{"compound": "GeSi2N4", "space_group": "Pm", "system": "neutral missing N atom (v_{N}) (site 3 of 8), 28-atom simulation cell", "method": "GGA-PBEsol", "mean outward shift of the defect site's first shell of neighbours [Å]": -0.089, "largest shift of a host atom [Å]": 0.188}
{"compound": "ThRh2Si2", "space_group": "I4/mmm", "system": "(100) surface, 4.1 Å film", "method": "r2SCAN+SOC", "density of states within about 0.2 eV of the Fermi level [states/eV per atom]": 0.854}
{"compound": "Ba2LaNbO6", "space_group": "C2/m", "system": "(010) surface, 9.2 Å film", "method": "GGA-PBEsol", "remark": "doubtful: it includes the strain energy of another functional's geometry", "surface energy [J/m²]": 1.24}
{"compound": "(11-20)-oriented GaIn4As4Sb surface", "space_group": "R3m", "system": "t_film = 4.3 Å", "method": "GGA-PBEsol", "mean distance to the nearest neighbour [Å]": 2.558, "distance between the film's outermost nuclei [Å]": 2.819, "shortest distance between two atoms [Å]": 2.431}
{"compound": "BeZn4SeTe4", "space_group": "Cm", "system": "Al substituting for Zn (site 4 of 4), 1 in 12", "method": "GGA-PBEsol", "lattice constant a [Å]": 7.280, "lattice constant b [Å]": 4.179, "lattice constant c [Å]": 17.22, "mean distance from the doped site to its 4 nearest neighbours [Å]": 2.649, "change in volume per atom [%]": 1.168}
{"compound": "(100)-oriented C54 TiGe2 surface", "space_group": "Fddd", "system": "t_film = 6.2 Å", "method": "DFT-LDA", "work function [eV]": 4.28}
{"compound": "Mn3MgF8", "space_group": "Immm", "system": "neutral O at an interstitial site (O_{i}), supercell size: 24 atoms, reference: pure elements", "method": "GGA-PBE", "remark": "doubtful", "defect formation energy [eV]": 0.47}
{"compound": "(11-20)-oriented ordered In0.5Al0.5N surface", "space_group": "P3m1", "system": "t_film = 8.3 Å", "method": "GGA-PBEsol", "surface energy [J/m²]": 1.52}
{"compound": "Al2GaInO6", "space_group": "P-3m1", "system": "Cd dopant on an Al site (Cd_{Al}), substitution level 1/8", "method": "HSEsol", "computed widest gap near the Fermi level [eV]": 2.797, "computed gap between filled and empty levels [eV]": 0.475, "net spin moment of the cell [μB]": 1, "largest spin moment on one atom [μB]": 0.337}
{"compound": "(110)-oriented ZnTe surface", "space_group": "F-43m", "system": "t_film = 4.3 Å", "method": "PBE0@PBE", "computed band gap [eV]": 3.96, "experiment": "bulk ZnTe (F-43m): band gap 2.2 eV (approximate)"}
{"compound": "Cu", "space_group": "Fm-3m", "system": "(111) surface, 12.6 Å film", "method": "PBEsol+D3", "density of states within about 0.2 eV of the Fermi level [states/eV per atom]": 0.292}
{"compound": "(11-20)-oriented ordered CdSe0.5Te0.5 surface", "space_group": "P3m1", "system": "t_film = 9.1 Å", "method": "PET-OMAD-S (machine-learned potential)", "surface energy [J/m²]": 0.23}
{"compound": "(11-20)-oriented ordered Mg0.5Zn0.5O surface", "space_group": "P3m1", "system": "t_film = 9.8 Å", "method": "r²SCAN", "mean distance to the nearest neighbour [Å]": 1.928, "distance between the film's outermost nuclei [Å]": 8.211, "shortest distance between two atoms [Å]": 1.871}
{"compound": "BiSbSTe2", "system": "2D form", "method": "r²SCAN", "electron affinity [eV]": 4.38}
{"compound": "CdZn2O3", "space_group": "P3m1", "system": "N substituting for O (next to 4 Zn), 8.33% N", "method": "GGA-PBE", "lattice constant a [Å]": 3.356, "lattice constant c [Å]": 8.441, "mean distance from the doped site to its 4 nearest neighbours [Å]": 1.983, "change in volume per atom [%]": -0.213}
{"compound": "ZrNb2Mn8Al", "space_group": "P3m1", "method": "SevenNet-0 (machine-learned potential)", "energy of formation [eV per atom]": -0.19}
{"compound": "osbornite (TiN)", "system": "(001) facet, t_film = 6.4 Å", "method": "PW91", "remark": "doubtful: it includes the strain energy of another functional's geometry", "surface energy [J/m²]": 1.24}
{"compound": "VSSe", "space_group": "P3m1", "system": "2D form, 3L", "method": "GGA-PBEsol", "density of states within about 0.2 eV of the Fermi level [states/eV per atom]": 0.794}
{"compound": "(100)-oriented MgSiO3 surface", "space_group": "C2/m", "system": "t_film = 18.5 Å", "method": "vdW-DF", "ionization potential [eV]": 7.84}
{"compound": "cubic GaAs", "system": "Ge dopant on a Ga site (Ge_{Ga}), substitution level 1/16", "method": "DFT-LDA", "remark": "doubtful: it includes the strain energy of another functional's geometry", "substitution energy [eV]": 1.36}
{"compound": "body-centered cubic Mo", "method": "GGA-PBE", "volume [Å³ per atom]": 15.8, "experiment": "volume 15.58 Å³/atom (diffraction)"}
{"compound": "(010)-oriented ordered Hf0.5Ti0.5O2 surface", "space_group": "P21212", "system": "t_film = 7.6 Å", "method": "revPBE", "remark": "doubtful: it includes the strain energy of another functional's geometry", "surface energy [J/m²]": 1.09}
{"compound": "B1 ZrN", "method": "GGA-PBE", "volume [Å³ per atom]": 12.2, "experiment": "volume 11.99 Å³/atom (diffraction)"}
{"compound": "BiCl3", "system": "sheet", "method": "WC", "ionization potential [eV]": 7.85}
{"compound": "MoSeTe", "space_group": "P63mc", "system": "2D form, 2L", "method": "HSE06@PBE", "remark": "doubtful", "ionization potential [eV]": 4.30}
{"compound": "NbW", "system": "(100)-oriented film, ~10 Å thick, outermost Nb replaced by Ni", "method": "DFT-LDA", "density of states within about 0.2 eV of the Fermi level [states/eV per atom]": 1.049}
{"compound": "InGaAsP", "space_group": "Pmc21", "system": "(010) surface, 21.5 Å film", "method": "GGA-PBE", "computed smallest direct gap [eV]": 0.566}
{"compound": "Al2B3P5", "space_group": "Cm", "system": "(010) surface, 3.4 Å film", "method": "GGA-PBEsol", "ionization potential [eV]": 5.69}
{"compound": "Al2Ga3P4As", "space_group": "Imm2", "system": "neutral missing Ga atom (v_{Ga}) (next to 2 As and 2 P), 30-atom simulation cell", "method": "rSCAN", "remark": "doubtful: the moment doesn't fit the electron count, so bands are partly filled on this k-mesh", "net spin moment of the cell [μB]": 0.711, "largest spin moment on one atom [μB]": 0.099}
{"compound": "demicheleite-(I) (BiSI)", "system": "(010) facet, t_film = 8.3 Å", "method": "PW91", "electron affinity [eV]": 4.00, "experiment": "BiSI (Pnma): electron affinity 4.3 eV (film, nanostructure, UPS ionisation energy minus optical gap)"}
{"compound": "HgCdMg3SSe4", "space_group": "Pm", "method": "PET-OMAD-S (machine-learned potential)", "bulk modulus [GPa]": 49}
{"compound": "cinnabar CdTe", "space_group": "P3121", "system": "(10-10) surface, 17.0 Å film", "method": "r²SCAN", "remark": "doubtful: it includes the strain energy of another functional's geometry", "surface energy [J/m²]": 0.46}